Cs5MnS3I (P1, #1) by GGA-PBE → largest atomic magnetic moment 3.91 μ_B, saturation magnetic polarisation Js 0.00 T, energy advantage of parallel spin alignment over the best alternative arrangement -3 meV per magnetic atom
intermetallic ThRhSn (F-43m, #216) by r²SCAN → largest atomic magnetic moment 0.17 μ_B, saturation magnetic polarisation Js 0.10 T, absolute value of the spin polarization at EF 45 %, energy advantage of parallel spin alignment over the best alternative arrangement 4 meV per magnetic atom
cobalt iron fluoride CoFeF8 (P-1, #2) by r2SCAN+U → largest atomic magnetic moment 3.17 μ_B, saturation magnetic polarisation Js 0.00 T, energy advantage of parallel spin alignment over the best alternative arrangement -5.7 meV per magnetic atom
CsCr2S2F (P4/mmm) by r2SCAN+rVV10 → largest atomic magnetic moment 3.09 μ_B, saturation magnetic polarisation Js 0.00 T, absolute value of the spin polarization at EF 0.0 %, energy advantage of parallel spin alignment over the best alternative arrangement -82 meV per magnetic atom
cesium manganese niobium selenide CsMnNbSe4 (I-4, #82) by r²SCAN → largest atomic magnetic moment 4.18 μ_B, saturation magnetic polarisation Js 0.00 T, energy advantage of parallel spin alignment over the best alternative arrangement -4 meV per magnetic atom
NaCoFeO4 (Pc) by r2SCAN+U → largest atomic magnetic moment 1.89 μ_B, saturation magnetic polarisation Js 0.00 T, energy advantage of parallel spin alignment over the best alternative arrangement -6 meV per magnetic atom
manganese bismuth antimonide Mn2BiSb (P6_3/mmc, #194) by r²SCAN → largest atomic magnetic moment 4.17 μ_B, saturation magnetic polarisation Js 1.00 T, absolute value of the spin polarization at EF 73 %, energy advantage of parallel spin alignment over the best alternative arrangement 75.6 meV per magnetic atom
iron oxide Fe2O3 (Cc, #9) by r2SCAN+U → largest atomic magnetic moment 3.66 μ_B, saturation magnetic polarisation Js 0.00 T, energy advantage of parallel spin alignment over the best alternative arrangement -315 meV per magnetic atom [experiment: Fe2O3 (R-3c): ordered moment 4.6 μB (for Fe); Fe2O3 (γ (maghemite)): saturation magnetisation 0.52 T (saturation)]
indium vanadium rhenium oxide In4V3ReO14 (R-3m, #166) by r2SCAN+U → largest atomic magnetic moment 1.36 μ_B, saturation magnetic polarisation Js 0.00 T, energy advantage of parallel spin alignment over the best alternative arrangement -1.3 meV per magnetic atom
lanthanum ruthenium iodide La2Ru2I (P-6m2, #187) by r2SCAN+rVV10 (remark: the magnetic order is undecided) → largest atomic magnetic moment 0.66 μ_B, saturation magnetic polarisation Js 0.11 T, absolute value of the spin polarization at EF 14 %, energy advantage of parallel spin alignment over the best alternative arrangement 1 meV per magnetic atom
NaSrOsTcO6 (P2_1, #4) by r²SCAN → largest atomic magnetic moment 1.32 μ_B, saturation magnetic polarisation Js 0.00 T
cesium cobalt fluoride CsCoF4 (P4/mmm, #123) by r2SCAN+U → largest atomic magnetic moment 3.08 μ_B, saturation magnetic polarisation Js 0.00 T, energy advantage of parallel spin alignment over the best alternative arrangement -128 meV per magnetic atom